Calculations on the Ti-V-W compound TiVW2 (space group F-43m, cubic) with RPA@r2SCAN yield a formation energy per atom of -0.02 eV per atom. With DFT (r2SCAN), we obtain for AgMn2InTe4 (silver manganese indium telluride) (space group I-42m, tetragonal) a total magnetic moment per atom of 0.00 Bohr magnetons per atom. Calculations on CdTe (cadmium telluride) (at 3 GPa) with PET-OMAD-S (machine-learned potential) yield a volume per atom of 32.1 Å³/atom. Measurements on CdTe (F-43m) at ambient pressure find a volume of 34.01 Å³/atom (diffraction). Calculations on Br2GeI (space group C2/m, monoclinic) (at 8 GPa) with HSE06+D3 (remark: without LO-TO splitting) yield a maximum zone-center phonon frequency (no LO-TO splitting) of 345 cm-1. Calculations on InGa6P7 (indium gallium phosphide) (space group I-4m2, tetragonal) (on the lattice of InGa6As7) with DFT (PBEsol) yield a theoretical band gap of 0.63 eV. With hybrid DFT (HSE06), we obtain for F6He2MgTi (space group Fm-3m, cubic) a theoretical lowest direct band-gap energy E_dir of 6.912 eV. Calculations on HfNbSn (space group Fmm2) with hybrid DFT (HSE06) yield a theoretical band gap of 0.00 eV. Calculations on the Ca-Y-Ni compound CaYNi2 (space group P4/mmm, tetragonal) with DFT-LDA yield a density of states within about 0.2 eV of the Fermi energy of 0.572 states/eV per atom and an average Fermi velocity of 4.705 10⁵ m/s. With DFT (PBEsol), we obtain for 8H-SZn (space group P6_3mc, hexagonal) (-3.6% biaxial strain in the (10-10) plane) (remark: without LO-TO splitting) a maximum zone-center phonon frequency (no LO-TO splitting) of 360 cm-1. Experimentally, unstrained SZn (F-43m) has a highest zone-centre phonon of 278 cm⁻¹ (at 16 K, by Raman scattering). Calculations on As2SSe2 (space group R-3m) with LAK yield a theoretical band gap of 0.79 eV. Experiment gives As2SSe2 (amorphous) an optical gap of 1.94 eV. Calculations on stannite-type CdCu2S4Sn (+3.6% uniaxial strain along [100]) with DFT-LDA yield an E_strain of 3.811 meV/atom and a longitudinal stress in uniaxial tension (+) or compression (−) of 1.750 GPa. Calculations on the Hf-V-Al compound HfV2Al4 (space group I4/mmm, tetragonal) with DFT-LDA yield a density of states within about 0.4 eV of the Fermi energy of 0.600 states/eV per atom. Calculations on the Ta-Nb-V compound TaNbV3 (space group Cm, monoclinic) (at 9 GPa) with DFT (r2SCAN) yield a volume per atom of 14.6 Å³/atom. With HSE06+BSE, we obtain for Mg4ZnO5 (space group I4/mmm) a BSE refractive index at 589 nm of 1.877. Calculations on FeSi-type RuSi with DFT-LDA yield a volume per atom of 12.7 Å³/atom. With rVV10, we obtain for Ga2SnI6 (space group R3) an elastic stiffness coefficient c33 of 21.56 GPa, an elastic stiffness coefficient c44 of 5.65 GPa and a Poisson's ratio from the Hill-averaged bulk and shear moduli of 0.294. Calculations on KNaTl2I4 (potassium sodium thallium iodide) (space group P2/m, monoclinic) with mBEEF yield a harmonic average of the effective mass of holes over crystal directions of 0.882 mₑ. With DFT (PBEsol), we obtain for Zr2AuC (zirconium gold carbide) (space group P6_3/mmc, hexagonal) a formation energy per atom of -0.72 eV per atom. Calculations on HfGa3 (space group Fmmm) with DFT (PBEsol) yield a volume per atom of 16.5 Å³/atom. As measured, HfGa3 (I4/mmm) has a volume of 17.01 Å³/atom (diffraction). With DFT (PBEsol), we obtain for Ga3AlAsSb3 (space group Pmm2) (+2.4% biaxial strain in the (100) plane) (remark: without LO-TO splitting) a maximum zone-center phonon frequency (no LO-TO splitting) of 318 cm-1. With SCAN, we obtain for NiSi2 (space group P4/mmm) a density of states within about 0.2 eV of the Fermi energy of 0.358 states/eV per atom and an average Fermi velocity of 6.567 10⁵ m/s. Calculations on CaFePtSi2 (calcium iron platinum silicide) (space group I-4m2, tetragonal) with DFT (PBEsol) yield a formation energy per atom of -0.78 eV per atom. Calculations on Cd2Hg3Zn3S8 (cadmium mercury zinc sulfide) (space group P3m1, trigonal) with hybrid DFT (HSE06) yield a theoretical lowest direct band-gap energy E_dir of 1.293 eV. With PET-OMAD-S+D3(BJ) (machine-learned potential), we obtain for Li2MgTiSe4 (space group P2/m) (on the lattice of Li2MgZrSe4) (remark: without LO-TO splitting) a maximum zone-center phonon frequency (no LO-TO splitting) of 318 cm-1. With DFT (PBEsol), we obtain for Ga2SeTe2 (space group Imm2, orthorhombic) a θ_D^el of 193.5 K. With HSE12s, we obtain for Cd3BeSe4 (cadmium beryllium selenide) (space group R3m, rhombohedral) a volume per atom of 25.9 Å³/atom. Calculations on CMo2N3Ta2 (space group Pm, monoclinic) with DFT (r2SCAN) yield an intrinsic resistivity at 300 K of 27.1 μΩ-cm. With LAK, we obtain for C3MoSi2 (space group Imm2, orthorhombic) (remark: doubtful: it includes the strain energy of another functional's geometry) a formation energy per atom of 0.21 eV per atom. Calculations on Na2Li2CaP2 (sodium lithium calcium phosphide) (space group R-3m, rhombohedral) (on the lattice of Na2Li2SrP2) with SG4 yield a theoretical lowest direct band-gap energy E_dir of 0.917 eV. Calculations on Sc2Pt3Zn (space group P-3m1) with DFT (PBEsol) yield a formation energy per atom of -1.01 eV per atom. Calculations on Sr3Cu2Mg2P4 (strontium copper magnesium phosphide) (space group P-3m1, trigonal) with DFT (r2SCAN) yield a volume per atom of 21.8 Å³/atom. Calculations on S3Se2TeZn6 (space group C2, monoclinic) with DFT (r2SCAN) yield an average distance from Te to its 4 nearest neighbors of 2.582 angstrom and an average distance from Se to its 4 nearest neighbors of 2.443 angstrom.